When Br1 La1 O7 Pb6 (space group Cmcm, no. 63) is calculated with r2SCAN+rVV10, the ΔE_f is -1.7 eV per atom.
We ran PBE on Nb2Os4Si3 (space group Ima2) and found that its magnetic moment is 0.0 Bohr magnetons per atom.
We ran r2SCAN on F8 Pt1 Sb1 (space group P-1, no. 2) (remark: the magnetic order is undecided) and found that its magnetic moment is 0.1 Bohr magnetons per atom.
We ran r2SCAN on Al2 Mn8 Si2 V3 W1 (space group P4/mmm, no. 123) and found that its maximum atomic magnetic moment μ_max is 3.30 Bohr magnetons, its magnetisation μ_0M is 1.01 T and its magnitude of the spin polarisation P at the Fermi energy is 55 %.
We ran r2SCAN+rVV10 on Br4 Cl3 Mo2 Rb1 (space group P2/c, no. 13) and found that its ΔE_f is -1.2 eV per atom.
When Ba1 O6 Si2 Sr1 (space group P21, no. 4) is calculated with r2SCAN, the theoretical density is 4.13 g/cc, the signed distance to the hull of all other phases (positive above) is 36 meV per atom and the E_coh is 6.24 eV per atom.
When B1 Ba1 Cu1 S3 (space group P21/c, no. 14) is calculated with r2SCAN, the theoretical density is 3.77 g/cc, the signed distance to the hull of all other phases (positive above) is 61 meV per atom and the E_coh is 4.60 eV per atom.
We ran r2SCAN+U on F6 Li1 Mn2 (space group P1, no. 1) and found that its ΔE_f is -2.9 eV per atom.
We ran HSEsol on Cu1 K1 S3 Th1 (space group Cmcm, no. 63) and found that its computed smallest valence-to-conduction band separation at the same k-point is 3.00 eV, its theoretical density is 4.88 g/cc and its signed distance to the hull of all other phases (positive above) is -20 meV per atom. In the lab, it shows a band gap of 2.95 eV (optical measurement).
When triiron tetraselenide (space group I-42m, no. 121) is calculated with HSE06, the computed smallest valence-to-conduction band separation at the same k-point is 1.82 eV.
When LaPtSn (space group P-62m) is calculated with PBE, the magnetic moment is 0.0 Bohr magnetons per atom.
When Ga1 Na1 Te2 (space group I4/mcm, no. 140) is calculated with HSEsol, the computed bandgap energy is 0.8 eV.